{"formula": "Zr₂Fe₃Al", "sg": "P6₃/mmc, no. 194", "case": "(0001)-oriented surface", "xc": "DFT-r2SCAN", "γ_surf [J/m^2]": 2.24}
{"formula": "La₂CuIn₈", "sg": "P4/mmm, no. 123", "xc": "DFT-r2SCAN", "V/N [Å³/atom]": 25.4}
{"formula": "Be2C", "sg": "Fm-3m", "xc": "DFT-r2SCAN", "max. principal κ_L (300 K, BTE, r2SCAN) [W/(m·K)]": 108.93}
{"formula": "Fe4Co5", "sg": "I4/mmm", "xc": "DFT-r2SCAN", "theoretical density [g cm⁻³]": 8.41, "decomposition energy (negative if stable) [meV atom⁻¹]": 51, "E_coh per atom [eV/atom]": 4.84, "DOS(E_F) [per eV per atom]": 0.60}
{"formula": "BeCdSi2Sb4", "sg": "I-4", "case": "(100) surface", "xc": "DFT-r2SCAN", "ionisation energy [eV]": 4.79}
{"formula": "2H delafossite CuAlO₂", "xc": "DFT-HSE06", "theoretical energy gap [eV]": 3.48}
{"formula": "BaCuSn₂", "sg": "Cmcm, no. 63", "xc": "DFT-PBEsol", "total magnetic moment per atom [Bohr magnetons per atom]": 0.00}
{"formula": "LiY2Ti2O5S2", "sg": "Immm", "xc": "DFT-r2SCAN", "excess volume of the spin-polarised over the non-spin-polarised state [%]": 0.20, "degree of lattice deformation between the magnetic and nonmagnetic structures [%]": 0.06}
{"formula": "Tl2Sn2S3", "sg": "C2/c", "xc": "Boltzmann equation in r2SCAN", "average phonon broadening relative to mode frequency at room temperature from the BTE with the r2SCAN functional [%]": 19.94}
{"formula": "InSnSb", "sg": "P3m1, no. 156", "xc": "r2SCAN+rVV10", "bandwidth of hyperbolic dispersion [eV]": 0.00, "C*_ab": 2, "L* colour parameter": 91.1, "CIELAB a*": 0.00, "CIE b*": -2, "lowest plasma energy ħω_p over all polarisations [eV]": 6.17}
{"formula": "LaPd₂", "sg": "Cmcm, no. 63", "xc": "phonons alone in r2SCAN, at 300 K", "conduction-electron mean free path at room temperature calculated with r2SCAN plus any correction for spin-orbit interaction [nm]": 8.6, "intrinsic (phonon-limited) resistivity ρ_e-ph at room temperature (r²SCAN plus SOC correction, if any) [μΩ cm]": 26.94}
{"formula": "Tl2TiO3", "sg": "Pnma", "xc": "r2SCAN+U", "formation energy [eV/atom]": -2.08}
{"formula": "Ba₅Ga₂Bi", "sg": "I4/mcm, no. 140", "case": "(103)-oriented surface", "xc": "DFT-r2SCAN", "γ_surf [J/m^2]": 0.46}
{"formula": "ScF3", "sg": "Pm-3m", "xc": "DFT-HSE06", "theoretical energy gap [eV]": 8.81}
{"formula": "LaAg₈Al₄", "sg": "I4/mmm, no. 139", "xc": "G0W0 from r2SCAN", "G0W0 electron lifetime at 2 eV [fs]": 14.1, "mean free path for inelastic scattering of 2 eV electrons at the G0W0 level [nm]": 2.3, "mean free path for inelastic scattering of 5 eV electrons at the G0W0 level [nm]": 1.0, "G0W0 quasiparticle lifetime of holes 2 eV below the Fermi level [fs]": 7.0, "hole λ_inel (2 eV, G₀W₀) [nm]": 4.9}
{"formula": "HfNi2ZnAl4", "sg": "I4/mmm", "case": "(114) surface, no spin", "xc": "DFT-r2SCAN", "γ_surf [J/m^2]": 1.76}
{"formula": "Sr₄SiAs₄", "sg": "P-43n, no. 218", "xc": "r2SCAN+rVV10", "lattice thermal conductivity along the a axis at room temperature from the Boltzmann transport equation with r2SCAN [W/(m·K)]": 2.24, "κ_L along b at room temperature (r2SCAN, phonon BTE) [W/(m·K)]": 2.24, "κ_L along c at room temperature (r2SCAN-BTE) [W/(m·K)]": 2.24, "phonon MFP at 50% of cumulative κ_L at room temperature from the Boltzmann transport equation with r2SCAN [nm]": 67.4, "lattice contribution to the thermal conductivity at room temperature (directional average, single isotope per element, r2SCAN + BTE) [W/(m·K)]": 2.24, "τ_4ph⁻¹/τ_tot⁻¹ for heat-carrying modes (r2SCAN-BTE, T = 300 K) [%]": 3.0}
{"formula": "CaF2-type UN₂", "observed": "volume 12.40 Å³/atom (diffraction)", "xc": "DFT-r2SCAN", "V/N [Å³/atom]": 12.2}
{"formula": "Sr₆ScAl(BO₃)₆", "sg": "R-3, no. 148", "xc": "DFT-r2SCAN", "theoretical density [g cm⁻³]": 4.19, "decomposition energy (negative if stable) [meV atom⁻¹]": -17, "E_coh per atom [eV/atom]": 6.48}
{"formula": "FeTi3S6", "sg": "P-31c", "observed": "FeTi3S6 (phase not stated): saturation moment per atom 0.21 μB (saturation moment, per intercalated metal atom)", "xc": "DFT-r2SCAN", "total magnetic moment per atom [Bohr magnetons per atom]": 0.00}
{"formula": "SrGa2Se4", "sg": "Cccm", "xc": "r2SCAN+rVV10", "theoretical density [g cm⁻³]": 4.85, "decomposition energy (negative if stable) [meV atom⁻¹]": 5, "E_coh per atom [eV/atom]": 3.92}
{"formula": "CaAl₂O₄", "sg": "Fd-3m, no. 227", "xc": "r2SCAN, harmonic", "lowest Γ-point optical phonon frequency (r2SCAN, negative if imaginary) [cm^-1]": 231, "max. phonon frequency at q = 0 (r2SCAN, without NAC) [cm^-1]": 779, "softest cell-doubling zone-boundary phonon in r2SCAN (imaginary frequencies given as negative) [cm^-1]": 81, "r2SCAN imaginary soft-mode frequency (most negative value, 0 if none) [cm^-1]": 0, "maximum phonon energy ħω_max (r²SCAN) [cm^-1]": 800, "average phonon frequency ⟨ω⟩ calculated with r2SCAN [cm^-1]": 419}
{"formula": "Zr₅Si₃N", "sg": "P6₃/mcm, no. 193", "xc": "r2SCAN, from the optical spectrum", "free-carrier plasma energy [eV]": 2.67}
{"formula": "La₂YO₃", "sg": "P-3m1, no. 164", "xc": "phonons alone in r2SCAN, at 300 K", "conduction-electron mean free path at room temperature calculated with r2SCAN plus any correction for spin-orbit interaction [nm]": 2.8, "intrinsic (phonon-limited) resistivity ρ_e-ph at room temperature (r²SCAN plus SOC correction, if any) [μΩ cm]": 49.72}